DFT results

When AgC2N3 [Cmcm] (+1% uniaxial strain along [001]) is calculated with r2SCAN (remark: doubtful), the hole mass (harmonic mean over directions) is 1.120 m_e. When Pd9CuSn2 [P4/mmm] (+2% uniaxial strain along [110]) is calculated with PBEsol, the volume is 15.2 Å³ per atom. We ran PBEsol on Y4Hf3Si3O18 [Cm] (on the lattice of Y4Hf3Ti3O18) and found that its calculated smallest direct gap is 3.578 eV. We ran PET-OMAD-S+D3(BJ) (machine-learned potential) on cinnabar-type mercuric selenide [P3221] and found that its volume is 23.7 Å³ per atom. Experiment gives HgSe (F-43m) a volume of 27.98 Å³/atom (diffraction). We ran PBEsol on Pb2Mg2SnSe5 [R3m] (remark: doubtful: the gap is so narrow that the bands may be inverted) and found that its mean electron effective mass is 0.24 electron masses. We ran SCAN on Ag2PtF6 [P-3m1] and found that its lowest optical phonon at the zone centre (negative if imaginary) is -103.1 cm⁻¹. We ran LDA on Ba2Sr2SnS5 [P1] (P1 order with 50% unlike pairs) (remark: doubtful: it includes the strain energy of another functional's geometry) and found that its energy relative to the Cm order is -6.606 meV/atom. We ran HSE06 on SrW2S6 [C2/m] and found that its calculated smallest direct gap is 1.496 eV and its median energy of the optical transitions is 3.946 eV. We ran B1WC on Na2Mn3Cl8 [R-3m] (spins parallel) and found that its net magnetic moment is 1.15 μB per atom. When Cd5ZnS2Te4 [Cm] is calculated with PET-OMat-S (machine-learned potential) (remark: without LO-TO splitting), the highest zone-center phonon frequency is 267 cm⁻¹. When Cd4IrAuIn2 [P-6m2] is calculated with PET-MAD-S 1.6 (machine-learned potential), the shear modulus (Hill average) is 25.04 GPa, the Young's modulus (Hill average) is 68.76 GPa, the elastic constant C11 is 139.0 GPa, the elastic constant C12 is 95.40 GPa, the elastic constant C13 is 51.85 GPa and the elastic constant C33 is 140.4 GPa. We ran r2SCAN on AlGa [R-3m] (-1.5% biaxial strain in the (0001) plane, other dimensions held) (remark: without LO-TO splitting) and found that its highest zone-center phonon frequency is 282 cm⁻¹.